## Cu2NiV3O8 [C2/m]
PBE+U results
cell length a: 10.28 angstrom
lattice constant b: 6.038 angstrom
lattice parameter c: 6.075 angstrom
angle between the a and c axes of the conventional cell: 126.1 deg

## vacancy-ordered double perovskite Rb2WCl6 [Fm-3m]
PET-MAD-S 1.6 (machine-learned potential) results
mean atomic volume: 27.0 Å3/atom
experiment: volume = 27.42 Å³/atom (293 K, diffraction)

## Hf4ZrNbN6 [P3m1], -3% biaxial strain in the (0001) plane
SCAN results
density of electronic states g(E) within roughly 0.4 eV on either side of the Fermi level: 0.291 states/eV per atom

## beta-silicon nitride
DFT-PBEsol results
structural energy difference relative to the I-43d form: -83.98 meV atom⁻¹

## hcp Co [P63/mmc]
DFT-PBE results
density of electronic states g(E) within roughly 0.2 eV on either side of the Fermi level: 0.894 states/eV per atom
spin polarisation in the vicinity of the Fermi level: -66.06 %
largest on-site spin moment: 1.700 μ_B
experiment: ordered moment = 1.71 μB (powder, for Co)

## K2MgSiO4 [F-43m]
DFT-PBE results
mean atomic volume: 17.0 Å3/atom

## Yb2RbTlS2Se2 [R3m], -2.4% biaxial strain parallel to (0001)
PET-OMat-S (machine-learned potential) results
mean atomic volume: 26.9 Å3/atom

## Al3P2As [P3m1]
PET-OMat-S (machine-learned potential) results
remark: without LO-TO splitting
top zone-centre optical mode: 427 1/cm

## LuMn2NiGa2 [P-62m]
DFT-PBE results
largest on-site spin moment: 2.690 μ_B

## Mg4AsCl5 [P-62m]
PBE0 results
computed Eg^dir: 4.286 eV

## CoAgCu3 [I4mm], +0.8% biaxial strain parallel to (001)
EAM (force field) results
strain energy: 0.387 meV atom⁻¹
half-trace of the in-plane stress tensor (compression negative): 0.572 GPa

## TaNbC2 [P4/mmm]
DFT-PBEsol results
mean atomic volume: 11.0 Å3/atom